DFT results

Task: estimate the TM result for ZnCd2O3 in Cc (remark: doubtful: it includes the strain energy of another functional's geometry).
Answer: E_form -1.13 eV per atom

Q: What does Hartree-Fock give for α-O in C2/m?
A: The largest single-site spin moment (m_max) is 0.735 μB.

Q: What does GGA-PBEsol give for triclinic Sn₃As₂SeS₅ in P1?
A: The mean nearest-neighbour distance of Se is 2.454 angstrom.

Task: estimate the r²SCAN result for SrCu2SiS4 in I-42m (+3.6% biaxial strain in the (001) plane, other dimensions held).
Answer: ΔE vs. the undeformed cell 26.24 meV per atom and average in-plane normal stress (+ tensile, − compressive) 5.382 GPa

Q: What does BEEF-vdW give for monoclinic AgAuRb₂Se₂ in C2/m?
A: The lowest optical phonon frequency at Γ (imaginary shown as negative) is 20.37 cm-1.

Q: What does PET-OMAD-S+D3(BJ) (machine-learned potential) give for chalcopyrite CuBSe2 in I-42d (-1.5% uniaxial strain along [001])?
A: The orientation-averaged phonon thermal conductivity at 300 K is 8.755 W/(m·K), the 300 K lattice thermal conductivity (LTC) transverse to the c axis is 8.600 W/(m·K), the c-axis phonon thermal conductivity κph at T = 300 K is 9.067 W/(m·K) and the Tr(κL)/3 at 300 K with zero isotopic mass variance is 9.193 W/(m·K).

Q: What does LAK give for tetragonal ordered TaVGe₀.₅Si₀.₅ in P4mm?
A: The E_form is -0.52 eV per atom.

Task: estimate the HSE result for orthorhombic TlMoHf₂ in Cmmm.
Answer: atomic volume 20.3 Å3/atom

Q: What does PBEsol0 give for monoclinic MgBaPO₄F in C2/c?
A: The atomic volume is 13.0 Å3/atom.

Task: estimate the GGA-PBEsol result for orthorhombic CdCu₂GeS₂Se₂ in Fmm2 (-3.6% (001) biaxial strain, out-of-plane dimension fixed).
Answer: lowest optical phonon frequency at Γ (imaginary shown as negative) 32.12 cm-1

Task: estimate the HSE result for Zr2NbCo2 in Immm (+3.6% biaxial strain in the (001) plane).
Answer: electronic density of states near the Fermi level (within about 0.2 eV) 0.603 states/eV per atom, ΔE vs. the undeformed cell 36.11 meV per atom and average in-plane normal stress (+ tensile, − compressive) 9.204 GPa

Task: estimate the r²SCAN result for In5As4Sb in I-4m2 (+2.4% uniaxial strain along [001]).
Answer: atomic volume 30.0 Å3/atom

Q: What does r²SCAN+D3(BJ) give for trigonal PtZr₂S₆ in P3̄m1 (+3% [11̄00] uniaxial strain) (remark: without LO-TO splitting)?
A: The highest-frequency Γ mode without LO–TO splitting is 354 cm-1.

Task: estimate the r²SCAN result for monoclinic Sr₂Sb₂O₂S₃ in C2/m ((001) biaxial strain, ε = +1.2%).
Answer: lowest optical phonon frequency at Γ (imaginary shown as negative) -89.15 cm-1, average electronic part of the relative permittivity 7.817 and isotropically averaged refractive index n(λ → ∞) 2.796

Q: What does GGA-PBEsol give for tetragonal ordered Cd₀.₅Zn₀.₅GeBi₂ in I4̄?
A: The lowest optical phonon frequency at Γ (imaginary shown as negative) is 17.37 cm-1.

Task: estimate the SevenNet-0 (machine-learned potential) result for tetragonal NiSrGeN in P4/nmm.
Answer: elastic modulus C44 29.93 GPa, VRH Poisson's ratio 0.338, speed of sound (longitudinal, polycrystalline) 4.268 km s⁻¹, S-wave velocity of the polycrystalline material 2.111 km s⁻¹ and θD from the mean sound velocity 276.7 K

Task: estimate the LDA result for tetragonal SrK₂SiO₄ in I4̄2m.
Answer: theoretical energy gap 2.94 eV

In experiments on unstrained TiO2 (anatase, I41/amd), the band gap is 3.2 eV (bulk value).
Task: estimate the HSE result for anatase TiO₂ ([001]–[100] shear strain: +3%).
Answer: theoretical energy gap 3.61 eV

Q: What does AM05 give for monoclinic ordered Sr₀.₂₅Ca₀.₇₅Se₂ in P2?
A: The atomic volume is 26.1 Å3/atom.

Task: estimate the GGA-PBEsol result for TlCdAsCl6 in P312.
Answer: theoretical energy gap 2.86 eV

Task: estimate the PET-OMat-S (machine-learned potential) result for orthorhombic ordered In₀.₂Ga₀.₈P in Imm2.
Answer: atomic volume 21.9 Å3/atom

Q: What does GGA-PBEsol give for ZrRuAl in Cmcm?
A: The atomic volume is 16.8 Å3/atom.

Q: What does LDA give for rhombohedral Al₂SrB₂O₇ in R32 (with the lattice vectors of CaAl₂B₂O₇)?
A: The theoretical energy gap is 4.78 eV.

Experiment gives unstrained Cu3N (Pm-3m) a volume of 13.87 Å³/atom (diffraction).
Task: estimate the r²SCAN result for anti-ReO3 Cu₃N (+1.5% [111] uniaxial strain).
Answer: atomic volume 13.6 Å3/atom

Q: What does GGA-PBEsol give for Cd2SeTe in Pmmn?
A: The atomic volume is 25.0 Å3/atom.

Task: estimate the HSE result for FrLaO2 in P63/mmc (remark: doubtful).
Answer: hole eff. mass (directional harmonic avg.) 1.139 mₑ

Q: What does HSE give for cubic AlTi₃N₄ in Pm3̄m (remark: doubtful: it includes the strain energy of another functional's geometry)?
A: The energy of mixing ΔE_mix (reference states: AlN and TiN, both in space group Fm3̄m) is 124.7 meV per atom.

Q: What does GGA-PBEsol give for orthorhombic CuBa₂O₃ in Immm ((001) biaxial strain, ε = -0.75%)?
A: The lowest optical phonon frequency at Γ (imaginary shown as negative) is 89.64 cm-1.

Q: What does HSE12s give for rhombohedral MoV₂N₃ in R32 (remark: without LO-TO splitting)?
A: The highest-frequency Γ mode without LO–TO splitting is 686 cm-1.

Task: estimate the LDA result for Y2CuAu in Fm-3m (on the lattice of Y2CuGa).
Answer: electronic density of states near the Fermi level (within about 0.2 eV) 0.594 states/eV per atom and Fermi velocity averaged over the Fermi surface 4.606 10⁵ m/s

Task: estimate the optB88-vdW result for CaAl2Bi2 in R-3m (remark: doubtful: it includes the strain energy of another functional's geometry).
Answer: E_form -0.35 eV per atom

Q: What does r²SCAN give for orthorhombic In₄NSb₃ in Amm2?
A: The theoretical energy gap is 0.00 eV.